Calculated properties

When TaNbCN [P6₃mc] is calculated with DFT (PBEsol), the lattice constant a is 3.101 Å, the lattice constant c is 10.54 Å, the density is 11.35 g/cm³, the mean distance to the nearest neighbour is 2.182 Å, the shortest distance from N to its first shell of neighbours is 2.267 Å and the longest distance from N to its first shell of neighbours is 2.324 Å.
We ran LDA (VWN) on ordered W₀.₅Mo₀.₅PI [P6̄m2] and found that its density of states within about 0.2 eV of the Fermi level is 0.661 states/eV per atom.
We ran RPBE on ordered Sr₀.₅Ca₀.₅ZrO₃ [P4/mmm] (remark: doubtful: it includes the strain energy of another functional's geometry) and found that its formation energy is -3.04 eV/atom.
We ran DFT (PBE) on LiErTa [P63/mmc] and found that its volume is 21.0 Å³/atom.
We ran DFT (r2SCAN) on BaAl₄ [I4/mmm] (external pressure of 8 GPa) and found that its change in volume is -11.14 %.
When YSc₂InN₄ [Pmm2] is calculated with GW (G0W0 from PBE), the theoretical smallest direct gap is 1.393 eV.
When KNCO [R3m] is calculated with DFT-LDA, the hole mass (harmonic mean over directions) is 2.213 m_e.
We ran DFT (PBE) on PtPd₂NiGe₄ [Pm] (biaxially strained by -1.5% in the (001) plane) and found that its lattice constant a is 5.606 Å, its lattice constant b is 3.578 Å, its lattice constant c is 6.290 Å, its density is 9.964 g/cm³, its mean distance to the nearest neighbour is 2.460 Å and its shortest distance from Pd to its first shell of neighbours is 2.432 Å.
When alpha-quartz silicon(IV) oxide (external pressure of 16 GPa) is calculated with PET-MAD-S 1.6 (machine-learned potential), the volume is 10.0 Å³/atom. Measurements on SiO2 (P3221) at ambient pressure find a volume of 12.55 Å³/atom (diffraction).
We ran DFT (PBEsol) on Ni₂In₃ [P3̄m1] (biaxially strained by +1.5% in the (112̄0) plane) (remark: doubtful) and found that its energy relative to the unstrained cell is 4.111 meV/atom.
We ran HSE06@PBE on BaPbSn2O6 [P4/mmm] (-3% uniaxial strain along [110]) and found that its theoretical band gap is 2.48 eV.
We ran MACE-MPA-0 (machine-learned potential) on Hf₄ZrC₂N₃ [Imm2] (+1% (001) biaxial strain, out-of-plane dimension fixed) and found that its energy relative to the unstrained cell is 4.970 meV/atom and its mean in-plane stress, positive in tension is 6.434 GPa.